First-principles data

## Ga3AsBi2 (I-4m2, No. 119)
DFT-PBEsol results
DOS near E_F (about ±0.2 eV): 0.089 states/eV per atom

## SrO2 (Cmcm, No. 63)
r²SCAN+D3(BJ) results
average volume per atom: 17 Å3/atom
observed: SrO2 (I4/mmm): volume = 13.76 Å³/atom (diffraction)

## ordered Mg0.75Hg0.25S (P-43m, No. 215), -1.5% uniaxial strain along [001]
DFT-PBEsol results
average volume per atom: 23 Å3/atom

## InGe2 (C2/m, No. 12)
DFT-PBEsol results
remark: without LO-TO splitting
highest optical phonon frequency at Γ: 127 cm^-1

## LaMnSbO6 (P312, No. 149), -2% biaxial strain in the (10-10) plane
DFT-PBEsol results
max. atomic spin moment m_s: 2.492 Bohr magnetons
strain energy E_s: 7.279 meV/atom
average in-plane stress (σ_xx + σ_yy)/2 (tensile > 0): -4.474 GPa

## ordered Rb0.5Na0.5Br (R-3m, No. 166)
DFT-PBEsol results
ΔH_f: -1.7 eV per atom

## CaAuZn2 (R3m, No. 160)
mBEEF results
average volume per atom: 22 Å3/atom

## TiRhP (F-43m, No. 216)
vdW-DF results
B_0: 144 GPa

## Si2Te (Cmcm), at 2 GPa
r²SCAN+rVV10 results
minimum optical phonon frequency ω_min at the Γ point (imaginary modes negative): 34.33 cm^-1

## ordered Cd2PdGa0.5Al0.5 (P-6m2, No. 187)
LAK results
remark: doubtful: it includes the strain energy of another functional's geometry
ΔH_f: -0.2 eV per atom

## Sr3PbO4 (I4mm, No. 107)
DFT-HSE06 results
orientationally averaged effective hole mass (harmonic average): 0.395 mₑ

## CdS (R3m, No. 160)
DFT-HSE06 results
calculated smallest valence-to-conduction band gap at the same k-point: 2.209 eV
observed: CdS (P63mc): band gap = 2.5 eV